Simulation summary

* NiCo<sub>2</sub>Si<sub>6</sub> [Immm]: PBEsol volume 12.7 Å³/atom
* IrO<sub>2</sub> [P4<sub>2</sub>/mnm], +0.5% biaxial strain in the (110) plane: PBE (remark: without LO-TO splitting) top optical phonon 711 cm-1; vs observed: unstrained IrO2 (rutile, P42/mnm): highest zone-centre phonon = 752 cm⁻¹ (Raman scattering)
* Mn<sub>2</sub>LiO<sub>3</sub> [C2/c]: r²SCAN (remark: not the ground state) net moment 1.50 μB/atom
* Hg<sub>2</sub>CdTe<sub>3</sub> [Imm2]: PBEsol lattice constant a 4.611 Å, lattice constant b 13.81 Å, lattice constant c 6.498 Å, density 7.195 g/cm³, mean distance to the nearest neighbour 2.816 Å
* Sn<sub>5</sub>Ge<sub>3</sub>Si<sub>4</sub> [P3m1], -4.5% uniaxial strain along [1-100]: PET-OMat-S (machine-learned potential) energy relative to the unstrained cell 13.93 meV/atom, uniaxial stress, positive in tension -3.468 GPa
* Ru<sub>2</sub>Si [P-62m]: PBEsol energy of formation -0.33 eV/atom
* Pd<sub>2</sub>Co<sub>3</sub>Si<sub>10</sub> [C2/m], on the lattice of Co3Ni2Si10: PBEsol calculated band gap 0.00 eV
* CaZrO3 [P3m1], +2% biaxial strain in the (0001) plane: LDA (remark: without LO-TO splitting) top optical phonon 634 cm-1
* cubic SnK<sub>2</sub>Cl<sub>6</sub>, -1% uniaxial strain along [111]: PBEsol calculated band gap 2.34 eV
* BiCsF<sub>4</sub> [R-3m], at 1.5 GPa: CHGNet 0.3.0 (machine-learned potential) volume 19.6 Å³/atom
* W4PI [P4mm]: r²SCAN (remark: doubtful: it includes the strain energy of another functional's geometry) energy of formation 0.29 eV/atom
* bronze-phase TiO<sub>2</sub>, -2% uniaxial strain along [010]: GFN1-xTB (tight binding) hole mass (harmonic mean over directions) 3.003 m_e, energy relative to the unstrained cell 2.420 meV/atom, uniaxial stress, positive in tension -3.695 GPa; vs observed: unstrained TiO2 (anatase, I41/amd): hole mass = 0.8 m_e
* Co<sub>3</sub>CaGe<sub>4</sub>O<sub>12</sub> [C2]: r²SCAN net moment 0.45 μB/atom
* GdAu [Pm-3m]: LDA mean Fermi velocity 4.205 10⁵ m/s, largest spin moment on one atom 6.755 μB
* CoFeB<sub>2</sub> [P2<sub>1</sub>/m]: PET-OMat-S (machine-learned potential) volume 7.8 Å³/atom
* NiRu<sub>2</sub> [C2/m]: PBE density of states within about 0.2 eV of the Fermi level 1.184 states/eV per atom
* AlN, -0.8% biaxial strain in the (10-10) plane: PBE+D3(BJ) static permittivity 8.4; vs observed: unstrained AlN (hexagonal, P63mc): static permittivity = 8.5
* Al<sub>2</sub>NP [P3m1]: LDA (remark: doubtful) shear modulus (Hill average) 62.13 GPa, Young's modulus (Hill average) 158.7 GPa, elastic constant C11 196.8 GPa, elastic constant C12 78.71 GPa, elastic constant C13 65.72 GPa, elastic constant C33 261.7 GPa
* MgCl<sub>2</sub>, 2D sheet: PBE calculated band gap 5.84 eV
* Ti<sub>6</sub>CN<sub>5</sub> [C2/m], +1.5% biaxial strain in the (001) plane: PBE longest distance from N to its first shell of neighbours 2.185 Å, strain normal to the (001) plane -0.822 %
* ordered Cd<sub>0.25</sub>Hg<sub>0.75</sub>Se<sub>0.5</sub>Te<sub>0.5</sub> [Pm], -3.6% biaxial strain in the (001) plane, other dimensions held: MACE-MPA-0 (machine-learned potential) energy relative to the unstrained cell 25.25 meV/atom, mean in-plane stress, positive in tension -3.538 GPa
* ordered In<sub>0.25</sub>Ga<sub>0.75</sub>As<sub>0.75</sub>Sb<sub>0.25</sub> [Cm], +4.5% uniaxial strain along [001], other dimensions held: LDA energy relative to the unstrained cell 17.20 meV/atom, uniaxial stress, positive in tension 4.630 GPa
* Pb<sub>3</sub>Na [P4/mmm], -1.5% biaxial strain in the (110) plane: r²SCAN strain normal to the (110) plane 2.319 %
* MoCrC<sub>2</sub> [Pmm2]: PBEsol energy of formation -0.11 eV/atom